Computed values

[r2SCAN] trigonal kalsilite (AlKSiO4): a = 5.151 Å, c-axis length = 8.775 Å, mass density = 2.605 g/cc, mean nearest-neighbour (NN) spacing = 1.826 Å; vs observed: a = 5.16, c = 8.71 Å (trigonal kalsilite, stuffed tridymite type, diffraction); AlKSiO4 (kalsilite, P63): density = 2.618 g/cm³ (298 K, X-ray diffraction)
[PBEsol] TlAlF4 (thallium tetrafluoroaluminate) (I4/mcm, tetragonal), (110) in-plane biaxial strain of -0.75%: a = 5.080 Å, c-axis length = 12.63 Å, mass density = 6.265 g/cc, mean nearest-neighbour (NN) spacing = 1.982 Å, shortest F–neighbor distance in the first coordination shell = 1.782 Å, longest F–neighbour distance in the first coordination sphere = 1.838 Å; vs observed: unstrained TlAlF4 (I4/mcm): a = 5.142, c = 12.807 Å (diffraction); unstrained TlAlF4 (tetragonal, P4/mmm): density = 6.09 g/cm³
[PBEsol] ScNbO4 (scandium niobate) (P-4m2, tetragonal): a = 3.482 Å, c-axis length = 5.159 Å, mass density = 5.360 g/cc, mean nearest-neighbour (NN) spacing = 2.006 Å
[PBE] Si3C (P-4m2, tetragonal): a = 3.440 Å, c-axis length = 5.026 Å, mass density = 2.687 g/cc, mean nearest-neighbour (NN) spacing = 2.068 Å
[PBEsol] ordered Hf0.5Ti0.5Ge (Amm2, orthorhombic), (001) in-plane biaxial strain of +3%: a = 7.684 Å, cell length b = 3.913 Å, c-axis length = 4.579 Å, mass density = 8.964 g/cc, mean nearest-neighbour (NN) spacing = 2.712 Å, shortest Ti–neighbor distance in the first coordination shell = 2.679 Å
[PBEsol] Co2MoTiSi2 (Pmc2_1, orthorhombic), at p = 16 GPa: a = 3.521 Å, cell length b = 6.751 Å, c-axis length = 5.912 Å, mass density = 7.510 g/cc, mean nearest-neighbour (NN) spacing = 2.305 Å, shortest Mo–neighbor distance in the first coordination shell = 2.486 Å
[PBE] SrGeMoO6 (P312, trigonal): a = 5.151 Å, c-axis length = 5.405 Å, mass density = 4.709 g/cc, mean nearest-neighbour (NN) spacing = 1.996 Å, shortest Mo–neighbor distance in the first coordination shell = 1.931 Å, longest Mo–neighbour distance in the first coordination sphere = 1.931 Å
[PBEsol] MoW2Ta (P2/m, monoclinic), (001) in-plane biaxial strain of +0.75%: a = 2.777 Å, cell length b = 4.527 Å, c-axis length = 5.220 Å, mass density = 16.59 g/cc, mean nearest-neighbour (NN) spacing = 2.723 Å, shortest Mo–neighbor distance in the first coordination shell = 2.724 Å
[r2SCAN] In2AlAs3 (P3m1): a = 4.215 Å, c-axis length = 10.34 Å, mass density = 5.024 g/cc, mean nearest-neighbour (NN) spacing = 2.545 Å
[PBEsol] NiRu2 (C2/m, monoclinic), (001) in-plane biaxial strain of -1.5%: a = 9.338 Å, cell length b = 2.622 Å, c-axis length = 6.199 Å, mass density = 11.77 g/cc, mean nearest-neighbour (NN) spacing = 2.529 Å, shortest Ru–neighbor distance in the first coordination shell = 2.531 Å
[PBEsol] CrFeCo4Ge2 (R-3m): a = 4.006 Å, c-axis length = 19.59 Å, mass density = 8.943 g/cc, mean nearest-neighbour (NN) spacing = 2.429 Å, shortest Ge–neighbor distance in the first coordination shell = 2.426 Å, longest Ge–neighbour distance in the first coordination sphere = 2.858 Å
[PBEsol] GeSi2O6 (C2), +1% biaxial strain in the (001) plane: a = 8.756 Å, cell length b = 4.976 Å, c-axis length = 5.493 Å, mass density = 3.120 g/cc, mean nearest-neighbour (NN) spacing = 1.639 Å, shortest O–neighbor distance in the first coordination shell = 1.623 Å
[PBEsol] HgCdSeTe (R3m, rhombohedral), uniaxial [0001] strain of -1%: a = 4.486 Å, c-axis length = 21.62 Å, mass density = 6.869 g/cc, mean nearest-neighbour (NN) spacing = 2.682 Å, shortest Se–neighbor distance in the first coordination shell = 2.624 Å, longest Se–neighbour distance in the first coordination sphere = 2.705 Å
[rev-vdW-DF2] Sn5Cd3O8 (Fmm2, orthorhombic): a = 11.06 Å, cell length b = 11.10 Å, c-axis length = 9.203 Å, mass density = 6.223 g/cc, mean nearest-neighbour (NN) spacing = 2.193 Å
[LDA] LaYSc2O6 (Cm), +2% biaxial strain in the (001) plane: a = 13.46 Å, cell length b = 3.491 Å, c-axis length = 6.235 Å, mass density = 5.342 g/cc, mean nearest-neighbour (NN) spacing = 2.080 Å, shortest Sc–neighbor distance in the first coordination shell = 1.968 Å
[PBE] NiFe (C2/m), -1.5% uniaxial strain along [010]: a = 9.383 Å, cell length b = 2.471 Å, c-axis length = 4.406 Å, mass density = 8.431 g/cc, mean nearest-neighbour (NN) spacing = 2.471 Å, shortest Fe–neighbor distance in the first coordination shell = 2.471 Å; vs observed: unstrained NiFe (tetrataenite, P4/mmm): density = 8.275 g/cm³ (calculated from cell)
[PBEsol] ZrTiO4 (Pmma), +1.5% uniaxial strain along [010]: a = 3.886 Å, cell length b = 3.938 Å, c-axis length = 10.06 Å, mass density = 4.380 g/cc, mean nearest-neighbour (NN) spacing = 1.987 Å, shortest Zr–neighbor distance in the first coordination shell = 2.033 Å; vs observed: unstrained ZrTiO4 (orthorhombic, Pbcn): density = 5.06 g/cm³
[PBEsol] La2TiFeS6 (Fm-3m): a = 9.084 Å, mass density = 5.085 g/cc, mean nearest-neighbour (NN) spacing = 2.419 Å
[PBEsol] MgInAlO4 (R3m): a = 3.285 Å, c-axis length = 25.17 Å, mass density = 4.873 g/cc, mean nearest-neighbour (NN) spacing = 1.944 Å, shortest Mg–neighbor distance in the first coordination shell = 1.961 Å, longest Mg–neighbour distance in the first coordination sphere = 1.989 Å
[PBE] TiZr2HfO8 (Cm, monoclinic), at p = 8 GPa: a = 10.96 Å, cell length b = 3.939 Å, c-axis length = 7.854 Å, mass density = 5.633 g/cc, mean nearest-neighbour (NN) spacing = 1.994 Å, shortest Hf–neighbor distance in the first coordination shell = 2.017 Å
[PBE] Fe6V6NbC8 (P6/m, hexagonal): a = 9.092 Å, c-axis length = 2.795 Å
[r2SCAN] CrMoW2N4 (P-3m1, trigonal), uniaxial [0001] strain of -3% (remark: doubtful): a = 2.856 Å, c-axis length = 10.75 Å, mass density = 12.50 g/cc, mean nearest-neighbour (NN) spacing = 2.111 Å, shortest N–neighbor distance in the first coordination shell = 2.072 Å, longest N–neighbour distance in the first coordination sphere = 2.205 Å
[PBE] Na2HCl (R-3m, rhombohedral), (10-10) in-plane biaxial strain of -1%: a = 3.789 Å, c-axis length = 18.32 Å, mass density = 1.819 g/cc, mean nearest-neighbour (NN) spacing = 2.597 Å, shortest Na–neighbor distance in the first coordination shell = 2.541 Å, longest Na–neighbour distance in the first coordination sphere = 2.770 Å
[PBE] Ba7Fe2Al2Si9 (Fmm2): a = 10.34 Å, cell length b = 25.23 Å, c-axis length = 8.406 Å